| compound | space group | system | theory | remark | result | lab value |
|---|---|---|---|---|---|---|
| Mg3NiF8 | P2/m | - | hybrid DFT (HSE06) | - | theoretical energy of the lowest unoccupied state relative to the highest occupied state 6.411 eV; highest spin magnetic moment among all atomic sites 1.796 μB | - |
| MoSiC2 | R3m, rhombohedral | neutral interstitial oxygen, calculated in a cell of 28 atoms | DFT (PBEsol) | doubtful: the average over energy may be far from the value at the Fermi level itself, and can even change the other way | average DOS within approximately ±0.4 eV of the Fermi level 0.438 states/eV per atom | - |
| MgCd3O4 | Cm, monoclinic | (010) face, 5.3 Å thick film | PET-MAD-S 1.6 (machine-learned potential) | - | surface energy γ 1.05 J m-2 | - |
| GeBi2Se2Te2 | R-3m, rhombohedral | - | PET-OMat-S (machine-learned potential) | - | mean atomic volume 28.8 Å3/atom | - |
| L12 Fe3Ni | Pm-3m | - | DFT (PBEsol) | - | average DOS within approximately ±0.4 eV of the Fermi level 1.432 states/eV per atom; spin polarization P close to the Fermi level 11.78 %; highest spin magnetic moment among all atomic sites 1.836 μB | - |
| MoSSe | P6_3mc, hexagonal | 2D sheet, 3L | PBE0@PBE | - | theoretical band gap 1.42 eV | MoSSe (Janus 1H monolayer, P3m1): optical gap = 1.75 eV (monolayer, 77 K, photoluminescence) |
| Zn4Te3Se | P-43m, cubic | - | DFT (PBEsol) | - | K0 53 GPa | - |
| InVO3 | R3c, rhombohedral | - | revTPSS | - | magnetization M 0.40 Bohr magnetons per atom | - |